{"formula": "InGa₆Sb₇ (indium gallium antimonide)", "sg": "R3m", "case": "neutral In antisite on the Sb site (In(Sb)) (site 3 of 7), 42-atom simulation cell, with respect to the elemental phases", "xc": "r²SCAN", "remark": "doubtful", "ΔEf [eV]": 1.35}
{"formula": "Li₄HF₃", "sg": "Pm-3m", "case": "neutral vacancy on the H sublattice (V(H)), 32-atom simulation cell, with respect to the elemental phases", "xc": "PBEsol+D3(BJ)", "ΔEf [eV]": 2.10}
{"formula": "intermetallic Ru₄Ni(010) slab", "sg": "Immm", "case": "3.7 Å slab", "xc": "HSE06", "calculated bandgap energy [eV]": 0.00}
{"formula": "wurtzite cadmium telluride(10-10) slab", "sg": "P6₃mc", "case": "11.9 Å slab", "xc": "PBE0@PBE", "calculated direct band gap [eV]": 2.592, "expt.": "CdTe (wurtzite, P63mc): band gap 1.53 eV (nanostructure, micro-photoluminescence)"}
{"formula": "Yb2PdPt5", "sg": "I4/mmm", "xc": "PBEsol", "bulk modulus K [GPa]": 184}
{"formula": "intermetallic Zr₂PdAl", "sg": "P4/mmm", "xc": "HSE06", "density of states within about 0.2 eV of the Fermi energy [states/eV per atom]": 0.569}
{"formula": "Nb₂Sn₂S₇Se", "sg": "P3m1", "case": "neutral S antisite on the Sn site (S(Sn)) (site 2 of 2), 36-atom simulation cell, with respect to the elemental phases", "xc": "BEEF-vdW", "remark": "doubtful: it includes the strain energy of another functional's geometry", "ΔEf [eV]": 2.58}
{"formula": "AlBNP(11-20) slab", "sg": "P3m1", "case": "4.7 Å slab", "xc": "BEEF-vdW", "VBM depth below vacuum [eV]": 5.66}
{"formula": "intermetallic Sr₂In", "sg": "I4/mmm", "case": "neutral vacancy on the In sublattice (V(In)), supercell size: 27 atoms", "xc": "r²SCAN", "density of states within about 0.4 eV of the Fermi energy [states/eV per atom]": 0.769}
{"formula": "Ti₃CN₂(001) slab", "sg": "P4/nmm", "case": "12.7 Å slab", "xc": "r²SCAN", "work function φ [eV]": 3.94}
{"formula": "silica", "sg": "P6₃22", "case": "substitutional H impurity at the O site (H(O)) (site 1 of 2), 1/24 substitution", "xc": "evGW0@r²SCAN", "calculated HOMO-LUMO energy gap ΔEHL [eV]": 4.692}
{"formula": "intermetallic MnIr₇", "sg": "I4/mmm", "xc": "r²SCAN", "lattice constant a [Å]": 5.418, "c-axis lattice parameter [Å]": 7.687}
{"formula": "In4Al4As5Sb3", "sg": "Cm", "case": "neutral Sb vacancy (next to 1 Al and 3 In), 32-atom cell", "xc": "PBEsol", "remark": "doubtful: it relaxed to a cell whose proportions differ from the given one's by over 8%", "calculated HOMO-LUMO energy gap ΔEHL [eV]": 0.000}
{"formula": "intermetallic Mg₃TiNi₄(110) slab", "sg": "P4/mmm", "case": "6.3 Å slab", "xc": "r²SCAN", "density of states within about 0.2 eV of the Fermi energy [states/eV per atom]": 0.652}
{"formula": "pentaniobium trisilicide", "sg": "Fmmm", "xc": "vdW-DF2", "density of states within about 0.4 eV of the Fermi energy [states/eV per atom]": 0.461}
{"formula": "ZrNiGe (zirconium nickel germanide)", "sg": "P6₃mc", "xc": "r²SCAN", "average volume per atom [Å3/atom]": 15.9}
{"formula": "NbNiSi₂ (niobium nickel silicide)", "sg": "P4/nmm", "case": "neutral Si antisite on the Nb site (Si(Nb)), supercell size: 32 atoms", "xc": "HSE06", "remark": "doubtful", "net μ_spin per cell [Bohr magnetons]": 5.186}
{"formula": "YCuP", "case": "(11-20) film, about 8 Å thick (on the ordered crystal's own axes), with Ag for the outermost Cu", "xc": "HSE06", "calculated bandgap energy [eV]": 0.00}
{"formula": "NaLi₂CrO₄ (sodium lithium chromium oxide)", "sg": "I-42m", "case": "(100) surface, 12.5 Å slab", "xc": "r²SCAN", "calculated bandgap energy [eV]": 0.18}
{"formula": "barium indate", "sg": "C2/m", "case": "substitutional Pb impurity at the In site (Pb(In)), 1/8 substitution", "xc": "r²SCAN+rVV10", "remark": "doubtful: it includes the strain energy of another functional's geometry", "substitution energy [eV]": 2.24}
{"formula": "Ni4AuAl3", "sg": "P4/mmm", "case": "Zn substituting for Al (site 1 of 3), 1 in 12", "xc": "SG4", "density of states within about 0.4 eV of the Fermi energy [states/eV per atom]": 0.472}
{"formula": "intermetallic CaMgY₂", "case": "thin (110)-oriented layer, ≈8-Å-thick layer with the outermost Ca substituted by Ba, indices in the ordered crystal's lattice basis", "xc": "r²SCAN", "density of states within about 0.2 eV of the Fermi energy [states/eV per atom]": 1.520}
{"formula": "Ga₂AsSb", "sg": "P1", "case": "neutral vacancy on the Sb sublattice (V(Sb)) (site 4 of 4), 48-atom simulation cell, with respect to the elemental phases", "xc": "r²SCAN+D3(BJ)", "remark": "doubtful: it includes the strain energy of another functional's geometry", "ΔEf [eV]": 2.88}
{"formula": "intermetallic Ca₃MgIn(001) slab", "sg": "Cmcm", "case": "10.9 Å slab", "xc": "LDA", "work function φ [eV]": 3.20}